Computed values

When BiCaAsO₆ [P312, #149] ((112̄0) in-plane biaxial strain of +0.5%) is calculated with RS-DDH, the calculated E_g (direct) is 4.138 eV. We ran LDA on reidite (ZrSiO₄) [I4₁/a, #88] (+2.4% equibiaxial strain in (001), other strain components zero) and found that its calculated E_g (direct) is 4.022 eV. When TiNa₂Se₃ [Imm2, #44] (keeping the Ag₂TiSe₃ lattice) is calculated with HSE06, the calculated E_g (direct) is 2.792 eV. When HgSr₂I₄ [R3̄m, #166] (keeping the Ca₂HgI₄ lattice) is calculated with vdW-DF2, the calculated E_g (direct) is 3.411 eV. When GeSb2S4 [R-3m] is calculated with optB86b-vdW, the calculated E_g (direct) is 0.496 eV. When CaCu₂SiS₄ [I4̄2m, #121] is calculated with AK13, the calculated E_g (direct) is 2.995 eV. When ZnP₂ [Pna2₁, #33] is calculated with HSEsol+SOC, the calculated E_g (direct) is 2.492 eV, the G_VRH is 47.67 GPa, the VRH Young's modulus is 119.4 GPa, the Hill-averaged Poisson ratio is 0.252, the isotropic aggregate V_P is 6.297 km/s and the polycrystalline transverse sound velocity is 3.624 km/s. Experimentally, ZnP2 (P43212) has a smallest direct gap of 2.46 eV (at an unstated temperature) and a shear modulus of 39.3 GPa (by ultrasound, on a single crystal). We ran AM05 on ZnCaPH [R3̄m, #166] and found that its calculated E_g (direct) is 1.930 eV. When Al₄GeO₈ [C2/m, #12] is calculated with optB88-vdW, the calculated E_g (direct) is 4.193 eV. When NaGeAs [R3m] (on the lattice of NaGeP) is calculated with PBE0, the calculated E_g (direct) is 2.890 eV. When rhombohedral Bi₂Te₃ [R3̄m, #166] is calculated with SCAN+rVV10, the calculated E_g (direct) is 0.267 eV. Measurements on it find a smallest direct gap of 0.18 eV. When K₃GeSe₃ [C2/m, #12] ((010) in-plane biaxial strain of -2.4%) is calculated with optB86b-vdW, the calculated E_g (direct) is 2.015 eV.